Computed values

r2SCAN+rVV10 predicts that C$_{5}$N$_{6}$ in P3$_{2}$21 has a mean atomic volume of 13.8 Å3/atom. Experiment gives C5N6 (P3221) a volume of 14.31 Å³/atom (150 K, diffraction).